At the PBEsol+D3(BJ) level, Sb4Se4I3Cl (space group Cm) shows a calculated VBM–CBM gap of 0.58 eV.

According to DD-RSH-CAM, Sr4HfGe3O12 (space group P-1) has a calculated VBM–CBM gap of 5.58 eV.

According to HSE06+D3(BJ), Zr2SnPtSe8 (space group P3m1) (+3% biaxial strain in the (0001) plane) has a calculated VBM–CBM gap of 0.21 eV.

According to WC, wurtzite beryllium telluride (space group P63mc) (+1.2% biaxial strain in the (0001) plane) has a calculated VBM–CBM gap of 2.15 eV. Experimentally, unstrained BeTe (F-43m) has a band gap of 2.8 eV.

According to HSE06, LaRuGeSi2 (space group Fmm2) has a calculated VBM–CBM gap of 0.00 eV.

According to HSE06, ordered Ba0.8Ca0.2Te (space group I4/mmm) (+2.4% biaxial strain in the (110) plane, other dimensions held) has a calculated VBM–CBM gap of 2.32 eV.

At the SCAN+rVV10 level, Mn4Al3Si (space group P4/mmm) (+2.25% biaxial strain in the (001) plane, other dimensions held) shows a calculated VBM–CBM gap of 0.00 eV.

At the AK13 level, LiBC4As4 (space group P-43m) shows a calculated VBM–CBM gap of 3.16 eV.

According to HSE06, HfTiSnO6 (space group P312) (at 1.5 GPa) has a calculated VBM–CBM gap of 3.68 eV.

At the GW (G0W0@r2SCAN) level, CsRb5Au2Br4 (space group C2/m) shows a calculated VBM–CBM gap of 5.52 eV.

According to LDA, Sc2InN3 (space group I4/mmm) has a calculated VBM–CBM gap of 0.46 eV.

At the evGW0@r2SCAN level, AlB4N5 (space group I-4m2) (-2% uniaxial strain along [110]) shows a calculated VBM–CBM gap of 4.42 eV.

At the PBEsol level, CaCdO2 (space group R-3m) shows a calculated VBM–CBM gap of 1.89 eV. In experiments on Cd0.5Ca0.5O (alloy, Fm-3m), the optical gap is 2.83 eV.

According to HSE06, LuNi4Au (space group F-43m) (on the lattice of HfNi4Au) has a calculated VBM–CBM gap of 0.00 eV.

According to PBEsol+DMFT, Ni5Si (space group Cmmm) has a calculated VBM–CBM gap of 0.00 eV.

At the HSE12 level, TiTe2 (titanium(IV) telluride) (space group R-3m) shows a calculated VBM–CBM gap of 0.00 eV. Experiment gives TiTe2 (P-3m1) a band gap of 0 eV (metallic, no gap).